Sn4S5Se3 [R3m, rhombohedral], neutral S on the Sn site (SSn) (next to 3 S and 3 Se), 24-atom cell | HSE | calculated largest spacing between adjacent energy levels near the Fermi level 1.468 eV | calculated E_gap (HOMO-LUMO) 1.468 eV [measured: undoped SnS1.25Se0.75 (alloy, P-3m1): optical gap 1.71 eV (300 K, piezoreflectance)]
In2Al5 [C2/m], (100) surface, 13.4 Å film | DFT-LDA | surface formation energy 0.94 J m-2
RbZrFeAs2 [I-4m2, tetragonal] | MACE-MPA-0 (machine-learned potential) (remark: doubtful: it relaxed to a cell whose proportions differ from the given one's by over 8%) | C44 12.67 GPa
Mg6TeSeO12 [R-3, rhombohedral] | r²SCAN+rVV10 | cell volume per atom 10.6 A^3/atom
(110)-oriented L10 NiPt surface [P4/mmm, tetragonal], 17.1 Å film | vdW-DF-cx | magnetic moment per atom 0.52 μ_B/atom
WSTe [P-6m2, hexagonal], neutral Te on the W site (TeW) (next to 6 S), 24-atom cell, from the pure elements | PBE+D3(BJ) | defect formation energy 4.54 eV
ZrPt, (001) film, about 8 Å thick, with Si for the outermost Pt | GGA-PBEsol | work function 3.97 eV
chalcopyrite MgSiN2 [I-42d], (110) surface, 6.5 Å film | r²SCAN (remark: doubtful: it includes the strain energy of another functional's geometry) | surface formation energy 2.23 J m-2
orthorhombic TlI, 2D slab, 3 layers | DFT-LDA | cleavage energy 0.39 J m-2
(11-20)-oriented Al2PAs surface [R3m, rhombohedral], 6.0 Å film | DFT-LDA (remark: doubtful: it includes the strain energy of another functional's geometry) | surface formation energy 1.02 J m-2
(110)-oriented AlFe2Si surface [Fm-3m, cubic], 7.9 Å film | PET-OMat-S (machine-learned potential) | surface formation energy 1.99 J m-2
RuNiAl2 [P4/mmm, tetragonal], neutral Ni vacancy defect (VNi), under -3% of biaxial strain in the (001) plane, 32-atom cell | GGA-PBEsol | average nearest-neighbor outward relaxation at the defect site -0.040 Å | maximum displacement of a host atom from its unrelaxed position 0.052 Å
(010)-oriented Ge2SiN4 surface [P21/m, monoclinic], 6.0 Å film | GGA-PBEsol | valence band maximum below the vacuum level 6.25 eV
Nb2AsP [Imm2] | PET-OMAD-S (machine-learned potential) | bulk elastic modulus 167 GPa
SiGe [P1], B substituting for Si (site 3 of 6), 1 in 12 | DFT-LDA (remark: doubtful: it includes the strain energy of another functional's geometry) | substitutional energy 0.86 eV
CsMgBr3 [R-3m, rhombohedral] | GGA-PBEsol | cell volume per atom 31.5 A^3/atom
PtCoO2 delafossite | GGA-PBEsol | ⟨vF⟩ 5.873 10⁵ m/s
(100)-oriented ZnSnN2 surface [Pca21, orthorhombic], 14.8 Å film | GGA-PBE | work function 5.00 eV [measured: ZnSnN2 (Pna21): work function 4.04 eV (film, (001) face, UPS)]
K2S3 [Cmc21, orthorhombic] | GGA-PBE | calculated band gap 1.30 eV
(110)-oriented Sc2InN3 surface [I4/mmm, tetragonal], 4.6 Å film | PET-OMat-S (machine-learned potential) | surface formation energy 0.91 J m-2
YIn2N3 [P-3m1, trigonal] | PET-OMAD-S+D3(BJ) (machine-learned potential) | cell volume per atom 12.8 A^3/atom
TiTa [Cmmm], (010) surface, 11.5 Å film | GGA-PBEsol | surface formation energy 2.30 J m-2
YIn3O6 [Pm, monoclinic] | r²SCAN | density ρ 6.995 g/cm^3 | mean nearest-neighbour (NN) spacing 2.175 Å | unit-cell edge length a 8.870 Å | cell length b 3.279 Å | c-axis lattice parameter 9.081 Å | β (conventional cell) 107.9 deg
NiPtAl14 [Cmmm, orthorhombic] | r²SCAN | cell volume per atom 15.1 A^3/atom